IrRuZrSc (space group F4̄3m) was studied in HSE06 hybrid DFT, where its ν_H equals 0.273, its longitudinal wave speed c_L in a polycrystal equals 5.581 km/s, its speed of sound (shear waves, polycrystal) equals 3.121 km/s and its Debye characteristic temperature from elastic data equals 403.3 K.
Within DFT-LDA, BiLaNa₂TeS₃ (space group Pm) (-0.5% [001] uniaxial strain) is found to have a strain energy per atom of 0.127 meV atom⁻¹ and a uniaxial tensile stress (negative in compression) of -0.255 GPa.
Within MACE-MPA-0 (machine-learned potential), Au₃Ni (space group P4/mmm) (remark: without LO-TO splitting) is found to have an ω_max(Γ) of 181 1/cm.
Within HSE06 hybrid DFT, Ru₆AlNb₂Ti₃ (space group C2/m) is found to have a calculated band gap of 0.00 eV.
Within DD-r²SCANH, TlKI₂ (space group R3m) is found to have a calculated band gap of 4.67 eV.
La₂AsSe (space group P4/mmm) was studied in DFT-LDA, where its atomic volume equals 27.3 Å³ per atom.
Within DFT (PBEsol), WCa₃O₆ (space group C2/m) (+3% [100] uniaxial strain) (remark: without LO-TO splitting) is found to have an ω_max(Γ) of 800 1/cm. In experiments on unstrained WCa3O6 (P21/c), the highest zone-centre phonon is 810 cm⁻¹ (polycrystal, Raman).
TiWPtCu (space group Pmmm) was studied in r2SCAN meta-GGA, where its electronic density of states near the Fermi level (within about 0.2 eV) equals 0.694 states/eV per atom, its average electron speed at the Fermi level equals 4.357 10⁵ m/s, its directionally averaged bare plasma frequency equals 5.816 eV and its directionally averaged resistivity–mean free path product equals 8.541 10⁻¹⁶ Ω m².
Within DFT (PBEsol), Zr₃N₄ (space group R3̄m) is found to have a calculated E_g^dir of 1.038 eV. Experimentally, Zr3N4 (cubic Th3P4 type, I-43d) has a band gap of 1.6 eV (direct; spectroscopy combined with theory, soft X-ray spectroscopy).
Within r²SCAN+SOC, L12 Pd₃Pt is found to have an electronic density of states near the Fermi level (within about 0.4 eV) of 1.496 states/eV per atom.
Within r2SCAN meta-GGA, InRh₂Ti (space group Fm3̄m) is found to have a lowest zone-center optical phonon frequency (negative if imaginary) of 143.7 1/cm.
Within r2SCAN meta-GGA, NiMo₂W (space group I4/mmm) is found to have an electronic density of states near the Fermi level (within about 0.2 eV) of 0.853 states/eV per atom and an average electron speed at the Fermi level of 4.027 10⁵ m/s.